Calculated properties

HfBaCCl [R3m], strontium-on-barium substitution, 25% Sr-doped by revPBE => density of states within about 0.4 eV of the Fermi energy 0.390 states/eV per atom
MgCdTe2 [R3m], (11-20) surface, 7.0 Å film by HSE06 => computed lowest direct band-gap energy E_dir 2.624 eV
CsCl-type RuTi(110) surface, 10.8 Å thick film by LDA (remark: doubtful: it includes the strain energy of another functional's geometry) => surface formation energy 3.0 J/m2
Ti3WC4 [R-3m], neutral carbon vacancy (next to 6 Ti), 32-atom simulation cell, with respect to the elemental phases by PBEsol => ΔEf 0.9 eV
altaite (lead(II) telluride), (001) surface plane, 16.4 Å thick film by PBE+SOC => computed energy band gap 0.2 eV; vs experiment: bulk PbTe (rock salt, Fm-3m): band gap 0.19 eV (4 K, earlier experiment)
SnSi2Ge3 [P3m1] by PBEsol => Hill-averaged shear modulus GH 43.17 GPa, VRH Young's modulus 106.8 GPa, elastic tensor component C11 127.8 GPa, elastic tensor component C12 39.66 GPa, elastic tensor component C13 32.20 GPa, elastic tensor component C33 145.4 GPa
tricobalt tetraselenide(001) surface [C2/m], 15.8 Å thick film by LDA (remark: doubtful) => electron work function 5.2 eV
lutetium niobate [P2_1] by MACE-MPA-0 (machine-learned potential) => average volume per atom 12 Å^3/atom
Sn2GaY2As(010) surface [Amm2], 8.8 Å thick film by PBE => electron work function 3.7 eV
In4PAs2Sb [Pmm2], neutral indium vacancy (next to 2 As and 2 P), periodic cell with 32 atoms by PBE (remark: doubtful) => cell spin magnetic moment 0.340 μ_B, largest atomic spin magnetic moment 0.017 μ_B
gallium antimonide [Cmc2_1], tin-on-antimony substitution, -1% equibiaxial strain parallel to (10-10), Sn doping level 12.5% by PBEsol => a-axis lattice constant 4.264 angstrom, unit-cell parameter b 7.506 angstrom, unit cell dimension c 7.026 angstrom, mean distance between the dopant and its 4 nearest neighbours 2.594 angstrom, atomic volume change ΔΩ/Ω0 -0.071 %
rocksalt titanium mononitride(110) surface, 7.5 Å thick film by PBE => density of states within about 0.2 eV of the Fermi energy 0.522 states/eV per atom
indium(III) fluoride [R-3c] by MACE-MPA-0 (machine-learned potential) => average volume per atom 16 Å^3/atom; vs experiment: volume 15.19 Å³/atom (diffraction)
CdHg2Zn2Te5 [Imm2] by Stillinger-Weber (force field) => Hill-averaged shear modulus GH 18.16 GPa, VRH Young's modulus 48.32 GPa, Γ-point frequency of the computational cell's topmost phonon branch 267.5 1/cm, Cd3Zn2Te5–Hg3Zn2Te5 mixing energy (Imm2 endmembers as reference) 0.030 meV per atom, Poisson's ratio νH in the Hill approximation 0.330, longitudinal acoustic velocity (polycrystalline average) 3.256 km s⁻¹
AlGa3Se2S2, sheet by PBEsol (remark: doubtful) => electron affinity 3.8 eV
lithium gallium sulfide [Pna2_1] by PBEsol => average volume per atom 20 Å^3/atom; vs experiment: volume 20.01 Å³/atom (diffraction)
Al3Rh [P-6m2] by PBE => density of states within about 0.2 eV of the Fermi energy 0.485 states/eV per atom
Sn3HfS7Se [P3m1] by PBE+D3(BJ) => a-axis lattice constant 3.670 angstrom, unit cell dimension c 23.33 angstrom
HfSiC2(11-20) surface [P6_3mc], 5.0 Å thick film by PET-OMat-S (machine-learned potential) => surface formation energy 1.6 J/m2
LaCsS2 [R-3m], phosphorus-on-sulfur substitution, on 1 of 14 sublattice sites by PBE => substitution energy 3.2 eV
VTiO4(100) surface [Cmmm], 9.7 Å thick film by PET-OMat-S (machine-learned potential) => surface formation energy 0.7 J/m2
KBe2BO3F2 [R32], neutral K vacancy, 36-atom cell by RPBE => cell spin magnetic moment 1.002 μ_B, largest atomic spin magnetic moment 0.074 μ_B
LuYLa2O6(11-20) surface [P3m1], 7.6 Å thick film by MACE-MPA-0+D3(BJ) (machine-learned potential) => surface formation energy 1.4 J/m2
Al3Ga2As5 [Cm] by r2SCAN => directional harmonic mean hole mass ⟨1/mh*⟩⁻¹ 0.197 m_0